At the revPBE+D3(BJ) level, ordered InSe0.5S0.5 (P-3m1) shows a cell volume per atom of 27.7 Å³ per atom. Experimentally, ScAs (Fm-3m) has a volume of 20.39 Å³/atom (diffraction). At the RPBE level, rock-salt scandium arsenide shows a cell volume per atom of 21.2 Å³ per atom. At the PBEsol level, N6 Nb3 Ta2 V1 (P3m1) (P3m1 order with 5% unlike pairs) shows a cell volume per atom of 10.3 Å³ per atom. At the EAM (force field) level, TiAl (P-6m2) (-1% biaxial strain in the (0001) plane) shows a cell volume per atom of 17.3 Å³ per atom.